Calculated properties

formula  symmetry  functional  average volume per atom [Å³ per atom]  measured
Al14Co8InRu8Sc  #115  r2SCAN  12.8  -
Al3AsBeCs4O16Ti3  #1  r2SCAN  17.6  -
CuIrPt6Si4  #215  r2SCAN  15.1  -
CsScS2  I-42d  r2SCAN  33.8  -
GeF2  P212121  r2SCAN+D4  15.6  volume 16.73 Å³/atom (diffraction)
O12Ta2Y5  #12  r2SCAN  13.4  -
Hf4O13V2  #15  r2SCAN  11.2  -
Cu4NiPt4IrTe11I4  C2/m  r2SCAN+rVV10  24.4  -
Se5Sn2Sr3  #12  r2SCAN+rVV10  29.2  -
Er6Pd2Ru  #189  r2SCAN  23.7  -
ternary skutterudite Ge3Rh2Se3  -  r2SCAN+rVV10  19.6  -
Bi2CsHfTa16  #99  r2SCAN+rVV10  20.2  -